Simulation summary

According to HISS, Pt2Pd2Ni2AlGa (Pmmm) (1 + 1 superlattice) has an electronic density of states near the Fermi level (within about 0.4 eV) of 0.175 states/eV per atom, a degree of spin polarisation around EF of -7.98 % and a maximum local spin moment of 0.931 Bohr magnetons. According to r2SCAN-L, tantalum(IV) sulfide (R-3m) has an electronic density of states near the Fermi level (within about 0.4 eV) of 0.480 states/eV per atom. According to HSE12, NiCo3 (P4/mmm) has an electronic density of states near the Fermi level (within about 0.4 eV) of 0.338 states/eV per atom, a degree of spin polarisation around EF of -46.51 % and a maximum local spin moment of 2.001 Bohr magnetons. According to r²SCAN, HfRh2AsP (P3m1) (1 + 1 superlattice) has an electronic density of states near the Fermi level (within about 0.4 eV) of 0.485 states/eV per atom. At the GGA-PBEsol level, SnZnHf4 (P4/nmm) (2 + 2 superlattice) shows an electronic density of states near the Fermi level (within about 0.4 eV) of 0.689 states/eV per atom, a Hill shear modulus of 44.45 GPa, a Young's modulus (Voigt–Reuss–Hill average) of 117.3 GPa, an isotropic Poisson ratio (VRH) of 0.320, a polycrystalline longitudinal sound velocity of 3.708 km s⁻¹ and a vt (polycrystal) of 1.908 km s⁻¹. According to r²SCAN, MoCrNbTaC2 (P3m1) (2 + 2 superlattice) has an electronic density of states near the Fermi level (within about 0.4 eV) of 0.443 states/eV per atom. At the r²SCAN level, W2TiN (P4/nmm) shows an electronic density of states near the Fermi level (within about 0.4 eV) of 0.566 states/eV per atom. At the r²SCAN level, Al2SbAs (P-6m2) (1 + 1 superlattice) shows an electronic density of states near the Fermi level (within about 0.4 eV) of 0.316 states/eV per atom. According to GGA-PBEsol, PtFe3 (Pmmn) (remark: doubtful) has an electronic density of states near the Fermi level (within about 0.4 eV) of 1.310 states/eV per atom, a degree of spin polarisation around EF of 18.78 % and a maximum local spin moment of 2.066 Bohr magnetons. In the lab, PtFe3 (ordered fcc, Pm-3m) shows an ordered moment of 2.7 μB (for Fe). At the r²SCAN level, V2LaSi2C (P4/mmm) shows an electronic density of states near the Fermi level (within about 0.4 eV) of 0.614 states/eV per atom. According to GGA-PBEsol, Zr4FeCo (I422) has an electronic density of states near the Fermi level (within about 0.4 eV) of 1.096 states/eV per atom. According to GGA-PBEsol, Gd2B3C2 (Cmmm) has an electronic density of states near the Fermi level (within about 0.4 eV) of 0.315 states/eV per atom, a degree of spin polarisation around EF of -5.98 % and a maximum local spin moment of 6.860 Bohr magnetons. At the r²SCAN level, Pt2Nb3Ta3 (R-3) (2 + 2 superlattice) shows an electronic density of states near the Fermi level (within about 0.4 eV) of 0.987 states/eV per atom. At the revTPSS level, GaAlPt2Rh (Cmmm) (1 + 1 superlattice) (remark: doubtful: the k-mesh, or the interpolation on it, may be too coarse) shows an electronic density of states near the Fermi level (within about 0.4 eV) of 0.285 states/eV per atom. At the HSE level, AlB2-type zirconium boride (P6/mmm) shows an electronic density of states near the Fermi level (within about 0.4 eV) of 0.093 states/eV per atom, a Hill shear modulus of 252.0 GPa, a Young's modulus (Voigt–Reuss–Hill average) of 567.2 GPa, an elastic constant C11 of 604.4 GPa, an elastic constant C12 of 57.81 GPa and an elastic constant C13 of 120.9 GPa. As measured, it has a shear modulus of 220 GPa (ceramic), a Young's modulus of 503 GPa (297 K), a C11 of 567.8 GPa (single crystal, 300 K), a C12 of 56.9 GPa (single crystal, 300 K) and a C13 of 121 GPa (hexagonal). According to PBEsol+SOC, Co2Mn2SiGe (P-6m2) (1 + 1 superlattice) has an electronic density of states near the Fermi level (within about 0.4 eV) of 0.798 states/eV per atom, a maximum local spin moment of 2.288 Bohr magnetons and a largest magnitude of the atomic orbital moment μL of 0.024 Bohr magnetons.